At the r2SCAN level, Ca₂O₇Sb₂ in C2/m, no. 12 shows a lowest optical phonon at the zone centre (negative if imaginary) of 84.54 cm⁻¹, a mean electronic relative permittivity of 3.113 and a long-wavelength refractive index (mean over directions) of 1.764. According to PET-OMat-S (machine-learned potential), AlMo₂Rh in Cmmm, no. 65 has a lowest optical phonon at the zone centre (negative if imaginary) of 48.26 cm⁻¹. According to PBEsol, AlPt₃ in Fm3̄m, no. 225 (using the Cu₃Al cell parameters) has a lowest optical phonon at the zone centre (negative if imaginary) of 162.0 cm⁻¹. At the optB88-vdW level, InLiO₄Zn₂ in I4̄2m, no. 121 shows a lowest optical phonon at the zone centre (negative if imaginary) of 127.2 cm⁻¹. According to PBEsol, Au₂RhSc in P4/mmm, no. 123 has a lowest optical phonon at the zone centre (negative if imaginary) of 98.92 cm⁻¹. At the r2SCAN level, Au₂Ba₂Sn in Immm, no. 71 ((100) in-plane biaxial strain of +3%) shows a lowest optical phonon at the zone centre (negative if imaginary) of 49.38 cm⁻¹. According to r2SCAN, α-PbO2-type GeO₂ in Pbcn, no. 60 (applied [010]–[100] shear of +3%) has a lowest optical phonon at the zone centre (negative if imaginary) of 197.1 cm⁻¹, a mean electronic relative permittivity of 4.109 and a long-wavelength refractive index (mean over directions) of 2.027. In the lab, unstrained GeO2 (P42/mnm) shows an electronic permittivity of 4.1 (in the basal plane). In the lab, unstrained GeO2 (hexagonal, P3121) shows a refractive index of 1.71. At the HSE06 level, HfInSb in P4/nmm, no. 129 shows a lowest optical phonon at the zone centre (negative if imaginary) of 53.40 cm⁻¹. According to HSE06, Hg₃I₃Sb in Pm, no. 6 has a lowest optical phonon at the zone centre (negative if imaginary) of 16.24 cm⁻¹. According to PBEsol, Co₂RhTi₃ in P4/mmm, no. 123 has a lowest optical phonon at the zone centre (negative if imaginary) of 85.19 cm⁻¹. At the r2SCAN level, Pt₂RhSc in P4/mmm, no. 123 (ε_[100] = -1%, uniaxial) shows a lowest optical phonon at the zone centre (negative if imaginary) of 117.8 cm⁻¹. According to PBEsol, AgAuBaSr in F4̄3m, no. 216 has a lowest optical phonon at the zone centre (negative if imaginary) of 45.95 cm⁻¹, an electron-phonon coupling constant λ of 0.441 and an electrons' mean free path at 300 K of 5.883 nm. At the HSE06 level, tetragonal Ge₂Mo (ε_[100] = -3.6%, uniaxial) shows a lowest optical phonon at the zone centre (negative if imaginary) of 201.1 cm⁻¹. At the PET-OMat-S (machine-learned potential) level, Cd₃Se₇Zn₄ in R3, no. 146 shows a lowest optical phonon at the zone centre (negative if imaginary) of 49.68 cm⁻¹. According to PBEsol, AsNa₂PRb₄ in P6̄m2, no. 187 (using the K₄Na₂AsP cell parameters) has a lowest optical phonon at the zone centre (negative if imaginary) of 52.77 cm⁻¹. According to HSE06, NiV₅ in Cmmm, no. 65 (under 6 GPa) has a lowest optical phonon at the zone centre (negative if imaginary) of 104.4 cm⁻¹. According to PET-MAD-S 1.6 (machine-learned potential), BaCaMg in Imma, no. 74 has a lowest optical phonon at the zone centre (negative if imaginary) of 53.09 cm⁻¹. At the PBEsol level, AuV in Pmma, no. 51 shows a lowest optical phonon at the zone centre (negative if imaginary) of 81.61 cm⁻¹. At the PBEsol level, GaAlSb2 in P21/m shows a lowest optical phonon at the zone centre (negative if imaginary) of 32.67 cm⁻¹, a mean lattice thermal conductivity at 300 K of 15.74 W/(m K) and a mean lattice thermal conductivity at 300 K with a single isotope of each element of 15.99 W/(m K). According to PBEsol, fluorite-type NiSi₂ ((111) in-plane biaxial strain of +1.2%) has a lowest optical phonon at the zone centre (negative if imaginary) of 294.7 cm⁻¹, a resistivity from phonons at 300 K (in the basal plane) of 10.93 μΩ cm, a resistivity from phonons at 300 K (along c) of 11.58 μΩ cm, an electron-phonon coupling constant λ of 0.280 and an electrons' mean free path at 300 K of 12.93 nm. Measurements on unstrained NiSi2 (Fm-3m) find a resistivity of 50 μΩ cm (295 K) and a resistivity of 50 μΩ cm. At the vdW-DF2 level, Al₂AuNi in R3m, no. 160 shows a lowest optical phonon at the zone centre (negative if imaginary) of 62.34 cm⁻¹. According to r2SCAN, Al₅P₃Sb₂ in Imm2, no. 44 has a lowest optical phonon at the zone centre (negative if imaginary) of 63.94 cm⁻¹, a mean lattice thermal conductivity at 300 K of 26.47 W/(m K) and a mean lattice thermal conductivity at 300 K with a single isotope of each element of 26.81 W/(m K). According to PET-OMat-S (machine-learned potential), chalcopyrite CdGeP₂ has a lowest optical phonon at the zone centre (negative if imaginary) of 62.06 cm⁻¹. According to r2SCAN, HfOSn in P3m1, no. 156 has a lowest optical phonon at the zone centre (negative if imaginary) of 65.10 cm⁻¹.